When vulcanite CuTe (Pmmn) (+3% biaxial strain in the (001) plane) is calculated with HSE12s+SOC, the computed band gap is 0.00 eV.
When LaLiSTe (R-3m, #166) ((10-10) biaxial strain, ε = +1.5%) is calculated with BEEF-vdW, the computed band gap is 2.03 eV.
When CuPSe (Pnma) (on the lattice of CuPS) is calculated with OFR2, the near-Fermi-level density of states (DOS, window half-width ≈ 0.4 eV) is 0.181 states/eV per atom.
We ran SCAN+rVV10 on Pt2NiGa (P4/mmm, #123) (+4.5% [001]/[100] shear strain) and found that its net spin moment is 0.23 μB/atom.
We ran GGA-PBEsol on Mg6CdO7 (I4/mmm, #139) and found that its formation energy from the elements is -2.51 eV/atom.
We ran DFT-LDA on CsRbHg2Bi2 (P4mm, #99) (remark: without LO-TO splitting) and found that its highest-frequency Γ mode without LO–TO splitting is 107 1/cm.
When Hf3Ru6In2Ga (Immm) is calculated with MACE-MPA-0 (machine-learned potential), the polycrystalline shear modulus in the Voigt-Reuss-Hill approximation is 95.99 GPa, the Young's modulus (Voigt–Reuss–Hill average) is 246.7 GPa, the largest normal-mode wavenumber at the simulation cell's Brillouin-zone center is 216.2 1/cm, the energy relative to the composition-weighted average of HfRu2In and HfRu2Ga in their Fm-3m forms is 10.13 meV atom⁻¹, the ν (Hill average) is 0.285 and the aggregate compressional wave velocity VP is 5.115 km s⁻¹.
When CuAu-I ordered InGaAs2 (P-4m2, #115) (+3% axial strain in the [001] direction) is calculated with GGA-PBEsol, the average volume per atom is 25.6 A^3/atom.
We ran HSE06+D3 on SO2 (P212121) (+1.5% shear strain between [001] and [010]) and found that its lowest zone-center optical phonon frequency (negative if imaginary) is 48.36 1/cm.
We ran HSE06+D3 on Mg2Al2S3Te2 (P-3m1) (-0.8% biaxial strain in the (0001) plane) and found that its computed band gap is 2.96 eV.
When CoB (Pnma, #62) is calculated with HISS, the average volume per atom is 7.3 A^3/atom. Measurements on it find a volume of 7.86 Å³/atom (diffraction).
When Rh4As4SO3 (Cm, #8) is calculated with r²SCAN, the mean O-site bond distance (CN = 4) is 2.230 Å.